Computed values

Calculations on chromium silicon telluride (CrSiTe3) (space group R-3, rhombohedral) with r²SCAN+D3(BJ) (remark: without LO-TO splitting) yield a highest optical phonon frequency at Γ of 518 1/cm. In the lab, it shows a highest zone-centre phonon of 518 cm⁻¹ (at a low temperature, by Raman spectroscopy, on a single crystal). With HSE06, we obtain for Hf3Ru2Au (space group P4/mmm, tetragonal) (remark: without LO-TO splitting) a highest optical phonon frequency at Γ of 210 1/cm. Calculations on manganese hexafluorotitanate (MnTiF6) (space group Fm-3m, cubic) (-1% uniaxial strain along [111]) with MACE-MPA-0 (machine-learned potential) (remark: without LO-TO splitting) yield a highest optical phonon frequency at Γ of 630 1/cm. With PET-MAD-S 1.6 (machine-learned potential), we obtain for HgPbSnSe3 (space group P3m1, trigonal) (remark: without LO-TO splitting) a highest optical phonon frequency at Γ of 151 1/cm. Calculations on InAl2PAs2 (space group Imm2, orthorhombic) with PBEsol (remark: without LO-TO splitting) yield a highest optical phonon frequency at Γ of 425 1/cm. With r2SCAN, we obtain for MgZnHgO3 (space group P2/m) (+1% uniaxial strain along [001]) (remark: without LO-TO splitting) a highest optical phonon frequency at Γ of 686 1/cm. With r2SCAN, we obtain for CdZn2S2Se (space group C222, orthorhombic) (+1% biaxial strain in the (001) plane) (remark: without LO-TO splitting) a highest optical phonon frequency at Γ of 312 1/cm. With PBEsol, we obtain for silver aluminum sulfide (AgAlS2) (space group C2/c, monoclinic) (remark: doubtful: it relaxed to a cell whose proportions differ from the given one's by over 8%; without LO-TO splitting) a highest optical phonon frequency at Γ of 495 1/cm. Calculations on GaB2 (space group P6/mmm, hexagonal) with HSE06 (remark: without LO-TO splitting) yield a highest optical phonon frequency at Γ of 916 1/cm. Calculations on PtPbSbO6 (space group P312, trigonal) with PBEsol (remark: without LO-TO splitting) yield a highest optical phonon frequency at Γ of 602 1/cm. Calculations on TiWNbC3 (space group P3m1, trigonal) with PBEsol (remark: without LO-TO splitting) yield a highest optical phonon frequency at Γ of 672 1/cm. Calculations on Pb5ZnS3Se3 (space group R3, rhombohedral) with r2SCAN (remark: without LO-TO splitting) yield a highest optical phonon frequency at Γ of 223 1/cm. Calculations on B2 titanium aluminide (space group Pm-3m, cubic) with r2SCAN (remark: without LO-TO splitting) yield a highest optical phonon frequency at Γ of 330 1/cm. With HSEsol, we obtain for SnGeSe4 (space group Cmmm, orthorhombic) (remark: without LO-TO splitting) a highest optical phonon frequency at Γ of 249 1/cm. Calculations on CdHg2ZnS4 (space group Cm, monoclinic) (-1.5% uniaxial strain along [100]) with HSE06 (remark: without LO-TO splitting) yield a highest optical phonon frequency at Γ of 315 1/cm. With PET-OMat-S (machine-learned potential), we obtain for Ru2AuAl3 (space group P4/mmm, tetragonal) (remark: without LO-TO splitting) a highest optical phonon frequency at Γ of 406 1/cm.